| compound | space group | system | lab value | theory | remark | result |
|---|---|---|---|---|---|---|
| TiSnPb2O6 | #123 | - | - | GGA-PBE | - | frequency of the lowest Γ-point optical mode (negative values denote imaginary frequencies) -241.3 cm^-1 |
| Zn4Pd4LaEu2 | #71 | - | - | PBE+U | - | largest single-site spin moment (m_max) 6.720 Bohr magnetons |
| Pt3NbS4Se4 | #10 | - | - | r²SCAN | - | electronic density of states near the Fermi level (within about 0.4 eV) 0.294 states/eV per atom |
| InAl3N4 | P3m1 | - | - | HSE | - | calculated band gap 2.60 eV |
| CaF2 | Fm-3m | - | bulk modulus 84.1 GPa (fluorite, 298 K, adiabatic, from single-crystal elastic constants, pulse ultrasonic) | GGA-PBEsol | - | compression modulus 87 GPa |
| Ag2TiWS6 | R3 | - | - | GGA-PBE | - | formation energy from the elements -0.43 eV atom⁻¹ |
| 3R-WS2 | R3m | +2% uniaxial strain along [0001], other dimensions held | WS2 (single-layer 2H, P63/mmc): hole mass 0.45 m_e (monolayer, doped, 85 K, ARPES) | r²SCAN+D3(BJ) | - | harmonic average of the effective mass of holes over crystal directions 0.691 m0; E(ε) − E(0) 0.988 meV per atom; uniaxial normal stress (compression negative) 0.835 GPa |
| Fe3Se4 (triiron tetraselenide) | #12 | spin polarisation off | Fe3Se4 (C2/m): volume 17.70 Å³/atom (diffraction) | GGA-PBEsol | - | average volume per atom 15.0 Å^3/atom |
| InAlN2 | P3m1 | -1% biaxial strain in the (0001) plane | - | GGA-PBE | - | average volume per atom 13.1 Å^3/atom |
| Hf2PbBaO6 | #123 | applied [110]–[001] shear of +2.25% | - | GGA-PBEsol | - | E(ε) − E(0) 1.775 meV per atom; shear stress τ 1.798 GPa |
| Zr2CIn MAX phase | - | - | - | GGA-PBE | - | average volume per atom 18.5 Å^3/atom |
| PdWGe | #129 | - | - | PET-OMAD-S (machine-learned potential) | - | average volume per atom 15.7 Å^3/atom |
| VTi3Si8 | #38 | (001) in-plane biaxial strain of -1.6% | - | PET-OMat-S (machine-learned potential) | - | E(ε) − E(0) 7.483 meV per atom; average in-plane stress (σxx + σyy)/2 (tensile > 0) -5.550 GPa |
| LiBiO3 (lithium bismuthate) | #167 | - | - | GGA-PBEsol | - | polycrystalline shear modulus in the Voigt-Reuss-Hill approximation 64.24 GPa; polycrystalline Young's modulus (Hill) 162.7 GPa; C11 206.3 GPa; C12 76.16 GPa; C13 79.12 GPa |
| PbO-type iron selenide | - | - | - | r²SCAN+rVV10 | not the ground state; doubtful | frequency of the lowest Γ-point optical mode (negative values denote imaginary frequencies) 149.7 cm^-1 |
| ordered MoSe1.5Te0.5 | #156 | - | MoSe1.5Te0.5 (alloy, P63/mmc): optical gap 1.42 eV (1 layer, photoluminescence peak) | HSE06@PBE | - | calculated direct band gap 1.326 eV |
| ordered Sn1.5GeSi0.5N4 | #6 | (001) in-plane biaxial strain of +1% | - | r²SCAN | - | E(ε) − E(0) 1.972 meV per atom; average in-plane stress (σxx + σyy)/2 (tensile > 0) 2.421 GPa |
| AlGa2LuO6 | #8 | (001) in-plane biaxial strain of +1.5% | - | PBE+D3(BJ) | - | calculated direct band gap 2.328 eV |
| Mg2ZnO3 | P-3m1 | +2% uniaxial strain along [0001] | - | GGA-PBE | - | E(ε) − E(0) 3.286 meV per atom; uniaxial normal stress (compression negative) 5.657 GPa |
| GaIn2P2As | #156 | - | - | PET-MAD-S 1.6 (machine-learned potential) | - | C44 28.83 GPa; ν_VRH 0.280; calculated Vickers hardness (empirical relation) 4.956 GPa; longitudinal sound velocity vl (polycrystalline) 4.696 km/s; shear sound speed (polycrystalline) 2.596 km/s; elastic-constant Debye temperature TD 295.3 K |
| MoMg | Pm-3m | - | - | GGA-PBE | - | average volume per atom 17.0 Å^3/atom |
| rhombohedral barium titanate | - | (0001) in-plane biaxial strain of +1% | unstrained BaTiO3 (phase not stated): band gap 3.41 eV (polycrystal, thermal gap extrapolated to 0 K from high-temperature redox enthalpies, high-temperature equilibrium conductivity) | HSE | - | calculated band gap 3.88 eV |
| GeSe | - | sheet, +6% biaxial strain in its plane | - | GGA-PBE | - | valence band maximum below the vacuum level 5.25 eV |
| Mg7S4Se3 | #160 | - | - | PET-MAD-S 1.6+D3(BJ) (machine-learned potential) | - | average volume per atom 23.8 Å^3/atom |